Simulation summary

Rb3MnCl5 [I4/mcm] / HSE / volume per atom 32.6 A^3/atom
ZnSc4As4S [#160], uniaxially strained by -1% along [11-20] / GGA-PBEsol / hole effective mass (harmonic mean over directions) 1.840 m0 / E_strained − E_unstrained 0.260 meV per atom / uniaxial tensile stress (negative in compression) -0.302 GPa
Ta4ZrFe5 [#123], at 6 GPa / GGA-PBEsol / electronic density of states near the Fermi level (within about 0.2 eV) 0.760 states/eV per atom / spin polarization near the Fermi level 66.99 % / polycrystalline shear modulus in the Voigt-Reuss-Hill approximation 73.76 GPa / Hill-averaged Young's modulus 201.1 GPa / elastic stiffness coefficient c11 365.0 GPa / elastic stiffness coefficient c12 186.1 GPa
BiSBr (bismuth sulfobromide) [#156] / rev-vdW-DF2 / theoretical Eg (direct) 1.658 eV; vs expt.: BiSBr (Pnma): smallest direct gap 2.03 eV (film, photothermal deflection spectroscopy)